MgBaAsBr (space group #129) by optB88-vdW → volume 29.6 Å³/atom
ZnPtTiMg (space group #216) by PBEsol → volume 15.3 Å³/atom
Mg3HgSe4 (space group #38) by r2SCAN → volume 27.1 Å³/atom
L12 Pd3Pt by rSCAN → volume 15.0 Å³/atom
PdPt2Ni (space group #123) by LDA (remark: doubtful) → volume 13.5 Å³/atom
GeS2 (space group I-42d), +1.2% biaxial strain in the (110) plane by r2SCAN → volume 24.5 Å³/atom; vs measured: unstrained GeS2 (I-42d): volume = 22.88 Å³/atom (diffraction)
CaNaRb2F6 (space group #225), pressure: 12 GPa by HSE06 → volume 14.5 Å³/atom
MgGeN2 (space group #166), (10-10) plane strained biaxially by +3% by N12 → volume 9.6 Å³/atom
Nb2HfS6 (space group #162) by rVV10 → volume 20.7 Å³/atom
Mg3S2Se (space group #160) by SevenNet-0 (machine-learned potential) → volume 24.4 Å³/atom
ZnZr3Hf2 (space group #123) by PBEsol → volume 20.7 Å³/atom
white tin (Sn), uniaxially strained by +1.5% along [100] by optB88-vdW → volume 28.6 Å³/atom; vs measured: unstrained Sn (I41/amd): volume = 27.05 Å³/atom (diffraction)
B1 BeTe by MS1 → volume 18.8 Å³/atom
Hf2GeAs3 (space group #115) by HSE06 → volume 18.5 Å³/atom
IrNiRu2Sr2As4 (space group #21), (010) plane strained biaxially by -2.4% by r2SCAN → volume 19.3 Å³/atom
Al3NO3 (space group #166) by PBEsol → volume 9.1 Å³/atom
TiW2Ta3 (space group #123) by r2SCAN → volume 17.1 Å³/atom
RhSrSi (space group #129) by r2SCAN+rVV10 → volume 24.3 Å³/atom
Sb4GaNAs4 (space group #82) by MACE-MPA-0 (machine-learned potential) (remark: doubtful: it relaxed to a cell whose proportions differ from the given one's by over 8%) → volume 27.2 Å³/atom
CsZnGaF6 (space group P312) by SevenNet-l3i5 (machine-learned potential) → volume 18.3 Å³/atom
Al5P2AsN2 (space group #119), pressure: 1.5 GPa by vdW-DF3-opt1 → volume 16.0 Å³/atom
FeVB2 (space group #38), pressure: 10 GPa by HSE06 (remark: doubtful) → volume 8.4 Å³/atom
BaSb2O6 (space group #12) by r2SCAN+D3(BJ) → volume 15.9 Å³/atom; vs measured: BaSb2O6 (P-31m): volume = 15.59 Å³/atom (294 K, diffraction)
In3P2As (space group #115) by r2SCAN → volume 26.6 Å³/atom
zircon-type YAsO4 (space group #141) by r2SCAN → volume 13.2 Å³/atom; vs measured: volume = 12.40 Å³/atom (diffraction)
SnSi3 (space group #156), uniaxially strained by -2% along [0001] by GFN1-xTB (tight binding) → volume 23.9 Å³/atom
Bi4Ga4CdO (space group #160) by MACE-MPA-0 (machine-learned potential) → volume 29.3 Å³/atom
Hg3S2Se (space group #71) by HSE06 → volume 21.8 Å³/atom
Li3SO4F (space group P-43m) by PBEsol → volume 10.1 Å³/atom
MgNa2SbH (space group #123) by SCAN → volume 19.0 Å³/atom
Li2CdSnTe4 (space group I-42m) by HSE06 → volume 32.9 Å³/atom
PtBaSi3 (space group #107) by TM → volume 19.1 Å³/atom